DFT results

Crystal & Space group & Case & expt. & Method & Result \\
\hline
Cs$_{4}$WS$_{5}$ & P2$_{1}$/m & - & - & HSE06 & computed E$_{g}$ (direct) 1.32 eV; computed electronic band gap E$_{g}$ with SOC included 1.25 eV \\
Hf$_{2}$V & I4/mcm & - & - & r2SCAN & magnetization M 0.0 μB per atom \\
Fe5Co3Ni2 & R-3m & - & - & r2SCAN & computed electronic band gap 0.0 eV \\
TiW7 & P4/mmm & (111) surface & - & r2SCAN & E$_{surf}$ 3.8 J m-2 \\
Mg2AuF6 & P42/mnm & - & - & HSE06 & computed electronic band gap 2.6 eV \\
Ti$_{3}$B$_{4}$C & P6$_{3}$/mmc & - & - & r2SCAN & B$_{0}$ 257 GPa \\
CrS & P63/mmc & (100) surface & - & r2SCAN & workfunction 4.6 eV \\
NiSbAs & Cc & - & - & HSEsol & magnetization M 0.0 μB per atom \\
Co$_{2}$ZnSi & Fm-3m & - & - & r2SCAN & magnetization M 0.0 μB per atom \\
Ge$_{2}$IrO$_{6}$ & P-42$_{1}$m & - & - & r2SCAN & formation energy per atom -1.5 eV/atom \\
In$_{2}$HfO$_{5}$ & Cmcm & - & - & r2SCAN & magnetization M 0.0 μB per atom \\
SbBr2Cl9 & P-1 & (-111) surface & - & r2SCAN+rVV10 & ionization potential (IP) 7.7 eV \\
ordered Sc$_{0.75}$Ga$_{0.25}$N & R-3m & - & - & r2SCAN & formation energy per atom -1.7 eV/atom \\
Li$_{5}$CoO$_{4}$ & P2/c & - & - & r2SCAN & theoretical density 3.38 g/cm^3; E$_{compound}$ − E$_{competing}$ phases 90 meV per atom; cohesive energy 4.20 eV/atom \\
Ni$_{5}$Fe$_{6}$SiO$_{16}$ & P2/m & - & - & r2SCAN & B$_{0}$ 204 GPa \\
Fe3Co2Ir & P-3m1 & - & - & r2SCAN+rVV10 & computed electronic band gap 0.0 eV \\
ScGeNbO$_{6}$ & P2$_{1}$/c & - & - & r2SCAN & atomic volume 11 Å³ per atom \\
monoclinic CuO & - & - & volume = 10.13 Å³/atom (diffraction) & r2SCAN+U & atomic volume 11 Å³ per atom \\
U$_{4}$Co$_{3}$Ni & P-4m2 & - & - & r2SCAN & magnetization M 0.6 μB per atom \\
Pd2Ir2S5 & P1 & - & - & r2SCAN+rVV10 & formation energy per atom -0.4 eV/atom \\
ZrWTe$_{4}$ & P312 & - & - & r2SCAN+rVV10 & theoretical density 7.52 g/cm^3; E$_{compound}$ − E$_{competing}$ phases 24 meV per atom; cohesive energy 4.63 eV/atom; total DOS at the Fermi energy 0.09 per eV per atom \\
B6C12N7 & R-3c & - & - & r2SCAN+rVV10 & formation energy per atom -0.6 eV/atom \\
MoRh$_{7}$ & P-6m2 & - & - & r2SCAN & atomic volume 14 Å³ per atom \\
PdGeS$_{3}$ & C2/m & - & - & HSE06 & computed electronic band gap 2.2 eV \\